Calculated properties

formula & space group & system & theory & remark & result & measured \\
\hline
InSbNAs & P3m1 & on the lattice of InGaNAs & r²SCAN & - & mean distance to the nearest neighbour 2.250 Å; mean distance from the Sb site to its 3 nearest neighbours 2.157 Å & - \\
Mg₂LiNaF₆ & Amm2, no. 38 & -1% (100) biaxial strain & r²SCAN & - & volume 10.1 Å³/atom & - \\
Cd₃SbAs & Cmme, no. 67 & - & GGA-PBEsol & - & density 6.465 g/cm³; mean distance to the nearest neighbour 2.761 Å; lattice constant a 8.482 Å; lattice constant b 9.661 Å; lattice constant c 6.695 Å; mean distance from the Sb site to its 6 nearest neighbours 2.938 Å & - \\
Sn₄CuAu₃ & P2/m, no. 10 & uniaxial [001] strain of +3%, laterally clamped & PET-OMat-S (machine-learned potential) & - & energy relative to the unstrained cell 5.455 meV/atom; uniaxial stress, positive in tension 2.596 GPa & - \\
In₂AgIrBa & I4mm, no. 107 & -0.5% strain applied along the [110] axis & r²SCAN & - & mean transverse strain 0.176 % & - \\
perovskite-type InSc₃B & - & at 12 gigapascals & r²SCAN & - & lattice constant a 4.508 Å; density 4.721 g/cm³; mean distance to the nearest neighbour 2.441 Å; shortest distance from B to its first shell of neighbours 2.254 Å; longest distance from B to its first shell of neighbours 2.254 Å; change in volume -11.05 % & InSc3B (Pm-3m) at ambient pressure: a = 4.56 Å (diffraction) \\
Sn₃Ru₂ & P-4c2, no. 116 & - & PET-MAD-S 1.6 (machine-learned potential) & - & formation energy -0.15 eV/atom & - \\
GaInAsSb & Pmm2, no. 25 & +1.5% (010) biaxial strain & LDA & - & energy relative to the unstrained cell 4.391 meV/atom; mean in-plane stress, positive in tension 1.631 GPa & - \\
CaF2-type cobalt disilicide & - & uniaxial [111] strain of +3%, laterally clamped & PET-OMat-S (machine-learned potential) & without LO-TO splitting & highest zone-center phonon 320 cm-1 & - \\
LiCd5O3F5 & R3m & +1% biaxial strain in the (0001) plane, other dimensions held & PBE+D3(BJ) & - & calculated band gap 0.89 eV & - \\
Al₅Ni₄Pt & P4/mmm, no. 123 & - & GGA-PBE & - & formation energy -0.70 eV/atom & - \\
GaCuCl₄ & Cmmm, no. 65 & at 8 gigapascals & rev-vdW-DF2 & - & volume 18.5 Å³/atom & GaCuCl4 (P-42c) at ambient pressure: volume = 24.90 Å³/atom (288 K, diffraction) \\
ZnMnO₃ & R32, no. 155 & +1.5% (0001) biaxial strain & PET-OMat-S (machine-learned potential) & - & energy relative to the unstrained cell 4.539 meV/atom; mean in-plane stress, positive in tension 4.611 GPa & - \\
cubic strontium nickel molybdate & - & - & GGA-PBEsol & - & formation energy -2.30 eV/atom & Sr2NiMoO6 (I4/m): formation enthalpy = -2418 kJ/mol, or -2.506 eV/atom (powder, 298.15 K, drop solution calorimetry) \\
orthorhombic gadolinium scandium oxide & - & - & PBE+U & - & largest spin moment on one atom 6.840 μB & - \\
4H-carborundum & - & starting from the P63mc structure & SevenNet-l3i5+D3(BJ) (machine-learned potential) & - & formation energy -0.31 eV/atom & formation enthalpy = -66.6 kJ/mol (4H) \\
ordered AlP₀.₂₅As₀.₇₅ & Pmm2, no. 25 & - & GGA-PBEsol & - & lowest optical phonon at the zone centre (negative if imaginary) 83.95 cm⁻¹ & - \\
ZnGeCl6 & - & sheet, on the lattice of CdGeCl6 & HSE06@PBE & - & ionization potential 8.87 eV & - \\
SiZr₃O₈ & P-4m2, no. 115 & - & GGA-PBE & - & density 5.386 g/cm³; mean distance to the nearest neighbour 1.991 Å; lattice constant a 3.505 Å; lattice constant c 10.79 Å; mean distance from the Si site to its 4 nearest neighbours 1.916 Å & - \\
Ti₂Zr₂HfN₅ & R3m, no. 160 & - & vdW-DF-cx & - & density of states within about 0.2 eV of the Fermi level 0.372 states/eV per atom & - \\
δ-molybdenum mononitride & P6₃mc, no. 186 & -1% (0001) biaxial strain & GGA-PBEsol & - & strain normal to the (0001) plane 0.605 % & - \\
GeSi₅ & P3m1, no. 156 & at 3 gigapascals & GFN1-xTB (tight binding) & - & volume 21.6 Å³/atom & - \\
Zn₄SSe₂Te & Pmm2, no. 25 & - & GGA-PBE & - & hole mass (harmonic mean over directions) 0.252 m_e & - \\
MoBaSe₄ & I4₁/a, no. 88 & - & WC & - & hole mass (harmonic mean over directions) 0.784 m_e & - \\
TaNbN2 & Cm & - & GGA-PBEsol & - & volume 12.8 Å³/atom & - \\
Al₂Cu₃Ag₃ & R-3m, no. 166 & - & GGA-PBEsol & - & formation energy -0.07 eV/atom & - \\
BiLiO₂ & P4mm, no. 99 & - & r²SCAN & - & hole mass (harmonic mean over directions) 0.750 m_e & - \\
SnNiCuIn & F-43m, no. 216 & - & GGA-PBEsol & - & density 8.684 g/cm³; mean distance to the nearest neighbour 2.806 Å; lattice constant a 6.480 Å; mean distance from the In site to its 8 nearest neighbours 2.806 Å & - \\
ordered Hf₀.₅Zr₀.₅O₂ & I4₁/a, no. 88 & - & r²SCAN & - & calculated band gap 4.84 eV & - \\
VAuOSe & Pmm2, no. 25 & - & GGA-PBEsol & - & formation energy -0.68 eV/atom & - \\
AlGaIn₂O₆ & P-6m2, no. 187 & -1% (0001) biaxial strain & GGA-PBE & - & lattice constant a 3.293 Å; lattice constant c 12.22 Å; density 6.109 g/cm³; mean distance to the nearest neighbour 1.981 Å; shortest distance from Ga to its first shell of neighbours 1.901 Å; longest distance from Ga to its first shell of neighbours 2.008 Å & - \\
chalcopyrite zinc germanium diarsenide & - & - & r²SCAN & - & formation energy -0.23 eV/atom & formation enthalpy = -73.2 kJ/mol \\